DFT results

Sr2TiSnO6 [I4/m, #87], lattice parameters set to Sr2HfSnO6 values by optB88-vdW (remark: doubtful) -> hole eff. mass (directional harmonic avg.) 1.921 m_0
NiCoB2 [Pmn21] by RPBE -> DOS within ~0.2 eV of E_F 0.450 states/eV per atom
TaWCrC [P-3m1, #164] by PET-OMat-S (machine-learned potential) -> elastic stiffness constant C44 41.06 GPa, ν_H 0.341, v_L (polycrystal) 4.662 km s⁻¹, shear sound speed (polycrystalline) 2.291 km s⁻¹, θ_D^el 322.1 K
LiFeC2O6 [R32, #155], uniaxially strained by +1.5% along [0001] by PBE -> average lateral strain -0.124 %
LiBrF6 [R-3, #148] by vdW-DF-C09 (remark: doubtful: it relaxed to a cell whose proportions differ from the given one's by over 8%) -> lowest ω_opt(Γ) (< 0 if imaginary) -47.58 1/cm
cubic K3Bi [Fm-3m], +2% uniaxial strain along [110], other dimensions held by rev-vdW-DF2 (remark: without LO-TO splitting) -> highest-frequency Γ mode without LO–TO splitting 110 1/cm
Li2BiAsF12 [P-1, #2], uniaxially strained by -0.5% along [001] by SevenNet-l3i5 (machine-learned potential) -> volume 13.8 Å³/atom
xanthoconite Ag3AsS3, uniaxially strained by -2% along [001] by mBJ -> electron effective mass 1.27 m_0
MgZn3S2Se2 [P3m1, #156], uniaxially strained by +1% along [1-100] by PBE0@PBE -> theoretical bandgap 3.36 eV
Al2Cu [P-3m1, #164] by revPBE -> volume 14.9 Å³/atom [experiment: Al2Cu (I4/mcm): volume = 14.96 Å³/atom (diffraction)]
C15b MgCu4Sn, uniaxially strained by +1.5% along [110] by PW91 (remark: doubtful) -> DOS within ~0.2 eV of E_F 0.152 states/eV per atom
LiNbO3-type LiTaO3 by WC -> theoretical bandgap 3.57 eV [experiment: band gap = 4.53 eV (powder, diffuse reflectance)]
Ba2ZrSnO6 [P4/mmm, #123], P4/mmm site ordering, fraction of unlike pairs = 33% by PBEsol -> ΔE vs. I4/m order 17.34 meV atom⁻¹
SnSiGe2 [Cm, #8] by PBEsol -> volume 25.3 Å³/atom
Sb3Al3P5As [P3m1] by PBEsol -> DOS within ~0.4 eV of E_F 0.289 states/eV per atom
In2PAs [P-4m2, #115], -0.5% (001) biaxial strain by PBEsol -> energy difference ΔE with respect to the unstrained lattice 0.455 meV atom⁻¹, mean biaxial stress (tension positive) -0.419 GPa
WMoS3Se [P3m1, #156] by optB88-vdW -> theoretical min. direct gap 0.983 eV
ZnSnP2 [Pmn21] by PW91 (remark: doubtful: it includes the strain energy of another functional's geometry) -> ΔE vs. I-42d order 51.19 meV atom⁻¹
PbCaHfSnO6 [F-43m, #216] by MACE-MPA-0+D3(BJ) (machine-learned potential) -> E_f -2.57 eV per atom
GeSe, sheet, -1.5% biaxial strain in its plane by AM05 -> energy difference ΔE with respect to the unstrained lattice 3.366 meV atom⁻¹, average in-plane stress (tensile positive) -0.944 N/m
W5Co2MnNi2 [P4/mmm, #123] by PBEsol -> E_f 0.21 eV per atom
Ti2YScO6 [P3m1] by MACE-MPA-0 (machine-learned potential) -> lowest ω_opt(Γ) (< 0 if imaginary) 98.05 1/cm
LiZnSb [P63mc, #186], uniaxially strained by -2.4% along [010] by HSE06@PBE -> theoretical bandgap 0.76 eV
CoNi2Si6 [I4/mmm, #139] by GFN1-xTB (tight binding) -> volume 14.5 Å³/atom
Sn2S3Se [P2/m, #10] by LDA (VWN) (remark: doubtful: it includes the strain energy of another functional's geometry) -> ΔE vs. P21/m order 1.119 meV atom⁻¹
MgCd2SnO4 [Amm2, #38], uniaxially strained by -2% along [010] by PBE+D3(BJ) -> electron effective mass 0.32 m_0
Co4N [Pm-3m], +2.25% shear strain between [001] and [110] by PBEsol -> net magnetization 1.26 μB per atom
Si7C [P3m1, #156], uniaxially strained by +1.6% along [11-20] by PET-MAD-S 1.6 (machine-learned potential) -> volume 17.8 Å³/atom
Ti4C3N [Pm-3m], +1.6% biaxial strain in the (001) plane, other dimensions held by PET-MAD-S 1.6 (machine-learned potential) -> energy difference ΔE with respect to the unstrained lattice 9.615 meV atom⁻¹, mean biaxial stress (tension positive) 9.178 GPa
ZnSiN2 [R3m, #160] by PET-OMat-S (machine-learned potential) -> elastic stiffness constant C44 77.27 GPa, ν_H 0.263, v_L (polycrystal) 7.766 km s⁻¹, shear sound speed (polycrystalline) 4.407 km s⁻¹, θ_D^el 660.8 K
Pt2SeTe3 [C2/m] by r2SCAN (remark: doubtful: it includes the strain energy of another functional's geometry) -> ΔE vs. Cm order -3.333 meV atom⁻¹
GeSi3O8 [P-4, #81], +0.8% (001) biaxial strain by PBEsol -> energy difference ΔE with respect to the unstrained lattice 0.021 meV atom⁻¹, mean biaxial stress (tension positive) 0.320 GPa